Calculated properties

AsGa2N (space group P3m1), +1% equibiaxial strain in (11-20) by DFT-r2SCAN (remark: without LO-TO splitting) → ω_max(Γ) 613 1/cm
Ba2LiO4Sc (space group P4/mmm) by DFT-r2SCAN (remark: without LO-TO splitting) → ω_max(Γ) 815 1/cm
AlB2-type niobium diboride (space group P6/mmm), +0.8% equibiaxial strain in (10-10) by PET-OMAD-S (machine-learned potential) (remark: without LO-TO splitting) → ω_max(Γ) 770 1/cm
LiSe2Zr (space group P-3m1), uniaxially strained by +1.5% along [0001] by DFT-HSE06 (remark: without LO-TO splitting) → ω_max(Γ) 310 1/cm
Al3BN2P2 (space group P3m1) by MACE-MPA-0 (machine-learned potential) (remark: without LO-TO splitting) → ω_max(Γ) 664 1/cm
Ag3Pd (space group Pm-3m) by vdW-DF3-opt1 (remark: without LO-TO splitting) → ω_max(Γ) 188 1/cm
Ti2CuPdAl2 (space group C2/m) by DFT-r2SCAN (remark: without LO-TO splitting) → ω_max(Γ) 486 1/cm
SnGe2Si5 (space group P3m1) by DFT-PBEsol (remark: without LO-TO splitting) → ω_max(Γ) 466 1/cm
GaIn4P2Sb3 (space group R3m), +0.8% equibiaxial strain in (0001) by DFT-PBEsol (remark: without LO-TO splitting) → ω_max(Γ) 304 1/cm
Br4Cl2InRbSn (space group C2), -1.6% equibiaxial strain in (001) by DFT-r2SCAN (remark: without LO-TO splitting) → ω_max(Γ) 237 1/cm
MgPt3Ti2 (space group P4/mmm) by DFT-PBEsol (remark: without LO-TO splitting) → ω_max(Γ) 299 1/cm
Re3Si4 (space group I4/mmm), at 4 gigapascals by PET-MAD-S 1.6 (machine-learned potential) (remark: without LO-TO splitting) → ω_max(Γ) 431 1/cm
CoIrW (space group Imm2) by DFT-PBEsol (remark: without LO-TO splitting) → ω_max(Γ) 222 1/cm
Ba2HfO6Sc (space group Fm-3m) by SevenNet-l3i5 (machine-learned potential) (remark: without LO-TO splitting) → ω_max(Γ) 735 1/cm
Cd2Pb3S2Te3 (space group R3m), lattice fixed to that of Cd2Hg3S2Te3 by DFT-PBEsol (remark: without LO-TO splitting) → ω_max(Γ) 261 1/cm
AlB2GaN4 (space group R3m), -0.5% equibiaxial strain in (0001) by DFT-PBEsol (remark: without LO-TO splitting) → ω_max(Γ) 1150 1/cm
Al3Ir2Rh (space group Cmmm) by DFT-PBEsol (remark: without LO-TO splitting) → ω_max(Γ) 365 1/cm
Cu3PbSn2 (space group R32), lattice fixed to that of Ir3Sn2Pb by PET-OMat-S (machine-learned potential) (remark: without LO-TO splitting) → ω_max(Γ) 166 1/cm
V2MnFeRu4 (space group I4/mmm) by DFT-r2SCAN (remark: without LO-TO splitting) → ω_max(Γ) 294 1/cm
macedonite (lead(II) titanate) by DFT-r2SCAN (remark: without LO-TO splitting) → ω_max(Γ) 741 1/cm; vs expt.: highest zone-centre phonon 626.8 cm⁻¹ (tetragonal perovskite, ceramic, 300 K, unpolarised Raman)
InMgRh2 (space group Fm-3m) by HSEsol (remark: without LO-TO splitting) → ω_max(Γ) 294 1/cm
Si5Sn (space group I-4m2) by DFT-PBEsol (remark: without LO-TO splitting) → ω_max(Γ) 477 1/cm
S3Sb4SeTe2 (space group R3m), sheared by +1.8% between the [11-20] and [1-100] axes by r2SCAN+D3(BJ) (remark: without LO-TO splitting) → ω_max(Γ) 256 1/cm
NbNi3 (space group Pm-3n) by DFT-PBEsol (remark: without LO-TO splitting) → ω_max(Γ) 373 1/cm
Fe2O5Sr3 (space group Immm), at 6 gigapascals by DFT-PBEsol (remark: doubtful; without LO-TO splitting) → ω_max(Γ) 623 1/cm
Ba2SrCa (space group Cmm2) by PET-MAD-S 1.6 (machine-learned potential) (remark: without LO-TO splitting) → ω_max(Γ) 119 1/cm
AlPdYZn2 (space group Imm2) by HSEsol (remark: without LO-TO splitting) → ω_max(Γ) 279 1/cm
In2Te3 (indium sesquitelluride) (space group P21/m) by SevenNet-0 (machine-learned potential) (remark: without LO-TO splitting) → ω_max(Γ) 179 1/cm
Cl6IrLiTl2 (space group I4/m) by DFT-PBEsol (remark: without LO-TO splitting) → ω_max(Γ) 336 1/cm
AgNi4Zn5 (space group P4/mmm) by MACE-MPA-0 (machine-learned potential) (remark: without LO-TO splitting) → ω_max(Γ) 221 1/cm
NiAs-type IrSn (space group P63/mmc), (11-20)-plane biaxial strain: +1.5%, cell clamped out of plane by MACE-MPA-0 (machine-learned potential) (remark: without LO-TO splitting) → ω_max(Γ) 145 1/cm
Cl6RbSn2Tl (space group R3) by PET-OMAD-S (machine-learned potential) (remark: without LO-TO splitting) → ω_max(Γ) 246 1/cm